Computed values

Compound, Symmetry, Functional, Energy of formation [eV per atom], measured
Fr2Sr2BiAs, P4mm, r²SCAN+rVV10, -0.92, -
hexagonal DyCo3B2, "P6/mmm, #191", PBE, -0.50, -
monoclinic Bi2O3, "C2/c, #15", r²SCAN+rVV10, -1.32, "Bi2O3 (P21/c): formation enthalpy -573.9 kJ/mol, or -1.19 eV/atom"
LiVSi2O6 pyroxene, -, r²SCAN+U, -2.90, -
Hg5Cd2Se2I10, Amm2, PBE, -0.37, -
tetragonal Y2Te3, "P-4m2, #115", r2SCAN, -1.63, -
HgGa2GeP4, I-4, r2SCAN, -0.24, -
tetragonal LiCoO2, "I-42d, #122", r2SCAN, -1.56, "LiCoO2 (R-3m): formation enthalpy -679.6 kJ/mol (powder, 300 K)"
cubic Mn8Fe3Ni5, "Pm-3m, #221", r2SCAN, -0.10, -
monoclinic Rb3CrTeF5, "C2/m, #12", r²SCAN+U, -2.63, -
monoclinic Ni3Fe3Se5S3, "Cm, #8", r2SCAN, -0.43, -
cubic Li2LaCu, "F-43m, #216", PBEsol, 0.12, -
Hf4In3, P6/mmm, r2SCAN, -0.22, -
cubic Ti3HgN, "Pm-3m, #221", PBEsol, -1.01, -
CsAgCd3Te4, C222, r²SCAN+rVV10, -0.59, -
orthorhombic CaPt3Ge2, "Imma, #74", r2SCAN, -0.70, -